First-principles data

rev-vdW-DF2 gives rhombohedral ordered GeS$_{0.125}$Se$_{0.375}$Te$_{0.5}$ (R$\bar{3}$m, #166) a theoretical direct band gap of 0.322 eV. HSE06 hybrid DFT predicts that RbAgSe (P63/mmc) has a theoretical direct band gap of 1.042 eV. r2SCAN meta-GGA predicts that trigonal TiMoSeTe$_3$ (P3m1, #156) has a theoretical VBM–CBM gap of 0.00 eV. DD-RSH-CAM gives AgBrK₂O (P4/mmm, #123) (using the K₂NaOBr cell parameters) a theoretical direct band gap of 4.080 eV. Measurements on Lu (P63/mmc) find a resistivity of 76.6 μΩ cm (in the basal plane, 295 K, handbook value), a resistivity of 34 μΩ cm (single crystal, along c, at standard temperature) and an electron–phonon coupling constant of 0.31. r2SCAN meta-GGA predicts that Lu (P63/mmc) has a minimum optical phonon frequency ω$_{min}$ at the Γ point (imaginary modes negative) of 68.92 cm-1, a ρ$_{ph}$(300 K) in the ab plane of 73.10 μΩ cm, a c-axis electron-phonon resistivity at 300 K of 31.24 μΩ cm, an e-ph coupling constant of 0.653 and a conduction-electron mean free path at 300 K of 2.290 nm. r2SCAN meta-GGA predicts that tetragonal LaLuV$_2$O$_8$ (I$\bar{4}$m2, #119) has a minimum optical phonon frequency ω$_{min}$ at the Γ point (imaginary modes negative) of 76.83 cm-1. Measurements on ZnTe (F-43m) find a band gap of 2.26 eV. B3PW91 predicts that ZnTe (P42/mnm) has a theoretical VBM–CBM gap of 2.58 eV. r2SCAN+D3(BJ) gives tetragonal Sr$_2$HgMoO$_6$ (I4/m, #87) a minimum optical phonon frequency ω$_{min}$ at the Γ point (imaginary modes negative) of -99.95 cm-1, an ε$_∞$ (isotropic average) of 5.506 and an orientationally averaged refractive index in the long-wavelength limit of 2.347. DFT-LDA gives B1 indium arsenide (under uniaxial strain of -1.5% in the [110] direction) a DOS near E$_F$ (about ±0.2 eV) of 0.567 states/eV per atom and a Fermi-surface average of v$_F$ of 8.607 10⁵ m/s. HSE06 hybrid DFT gives orthorhombic Sn$_7$C (Pmm2, #25) (under uniaxial strain of +1.5% in the [001] direction) (remark: without LO-TO splitting) a maximum zone-center phonon frequency (no LO-TO splitting) of 518 cm-1. As measured, As2Te3 (C2/m) has a band gap of 1.0 eV (298 K). HSE06+D3(BJ) predicts that α-arsenic telluride has a theoretical VBM–CBM gap of 0.50 eV. DFT (PBEsol) gives hexagonal ThTl$_2$F$_6$ (P$\bar{6}$2m, #189) a polycrystalline shear modulus in the Voigt-Reuss-Hill approximation of 11.07 GPa, an E$_{Hill}$ of 30.99 GPa, a c$_{11}$ of 62.71 GPa, a c$_{12}$ of 52.16 GPa, a c$_{13}$ of 30.58 GPa and a c$_{33}$ of 115.9 GPa.